Experimentally, HgCl2 (Pnma) has a formation enthalpy of -55 kcal/mol, or -0.795 eV/atom (HgCl2 type, 298 K). At the r2SCAN+D3 level, HgCl2 (corrosive sublimate) [Pnma, no. 62] shows a formation energy of -0.84 eV per atom.

As measured, K2WO4 (C2/m) has a = 12.39, b = 6.105, c = 7.56 Å (crystal structure determination, on the paper's own axes). According to MS2, K2WO4 (potassium orthotungstate) [C2/m, no. 12] has a lattice constant a of 12.380 Å, a lattice constant b of 6.117 Å, a lattice constant c of 7.558 Å and a cell angle β of 115.94 degrees.

According to PBE+D3, perovskite gadolinium scandium oxide (remark: in its own antiferromagnetic order) has a net magnetic moment of 0.00 μB per atom.

In the lab, Au2Ho (I4/mmm) shows a volume of 20.15 Å³/atom (diffraction). At the r2SCANh level, Au2Ho [I4/mmm, no. 139] shows a volume of 20.3 Å³ per atom.

In the lab, HfC (Fm-3m) shows a C44 of 180 GPa (B1 NaCl, 298 K). At the PBE0 level, NaCl-type hafnium(IV) carbide shows an elastic constant C33 of 536 GPa, an elastic constant C44 of 198 GPa and an elastic constant C66 of 198 GPa.

In experiments on YbCl2 (Pbca), a = 6.7, b = 13.18, c = 6.96 Å (diffraction, on the paper's own axes). According to vdW-DF-cx, YbCl2 (ytterbium dichloride) [Pbca, no. 61] has a lattice constant a of 6.571 Å, a lattice constant b of 12.773 Å and a lattice constant c of 6.869 Å.

Experiment gives LaAl2 (Fd-3m) a bulk modulus of 69 GPa. At the vdW-DF3-opt2 level, C15 lanthanum dialuminide shows a bulk modulus of 70 GPa.

Measurements on GaFe3 (Pm-3m) find a volume of 12.45 Å³/atom (diffraction). According to PBE+D3, D03 GaFe3 has a volume of 11.6 Å³ per atom.

Experiment gives ErVO4 (I41/amd) a C33 of 313 GPa (Brillouin scattering), a C44 of 50.1 GPa (Brillouin scattering) and a C66 of 17.7 GPa (Brillouin scattering). According to DFT (PBEsol), zircon-type erbium vanadate has an elastic constant C33 of 330 GPa, an elastic constant C44 of 47.6 GPa and an elastic constant C66 of 19.7 GPa.

According to PBE+D3, otavite (CdCO3) [R-3c] has an isotropic shear modulus of 33.8 GPa, an isotropic Young's modulus of 90.9 GPa, an isotropic Poisson's ratio of 0.345, an elastic constant C11 of 180 GPa, an elastic constant C12 of 94.4 GPa and an elastic constant C13 of 74.0 GPa.

As measured, Mn2SiO4 (Pnma) has a longitudinal speed of sound of 6.988 km/s (olivine, single crystal, 298 K, Hill average of single-crystal constants, resonance), a transverse speed of sound of 3.634 km/s (300 K, isotropic average, from elastic constants) and a Debye temperature of 533 K (single crystal, from elastic constants, mean sound speed from measured single-crystal elastic constants). According to r2SCAN+D4, Mn2SiO4 (dimanganese silicate) [Pnma, no. 62] has a longitudinal speed of sound of 6.93 km/s, a transverse speed of sound of 3.51 km/s and a Debye temperature of 517 K.

In the lab, CuHo2BaO5 (Pnma) shows a = 12.182, b = 5.663, c = 7.134 Å (diffraction, on the paper's own axes). According to RPBE, green phase CuHo2BaO5 has a lattice constant a of 12.306 Å, a lattice constant b of 5.731 Å and a lattice constant c of 7.313 Å.

As measured, HfNiSn (F-43m) has a = 6.08 Å (half-Heusler, synchrotron powder XRD). According to r2SCAN+D4, hafnium nickel stannide half-Heusler has a lattice constant a of 6.064 Å.

Measurements on NaMgF3 (Pnma) find a volume of 11.18 Å³/atom (150 K, diffraction). At the vdW-DF-cx level, NaMgF3 [Pnma] shows a volume of 11.6 Å³ per atom.

According to r2SCAN+D4, V6O13 (hexavanadium tridecaoxide) [C2/m, no. 12] has an isotropic shear modulus of 75.2 GPa, an isotropic Young's modulus of 199 GPa, an isotropic Poisson's ratio of 0.324, an elastic constant C11 of 328 GPa, an elastic constant C12 of 163 GPa and an elastic constant C13 of 104 GPa.

At the DFT (r2SCAN) level, RbFeMo2O8 (rubidium iron molybdate) [P-3m1, no. 164] shows a formation energy of -2.08 eV per atom.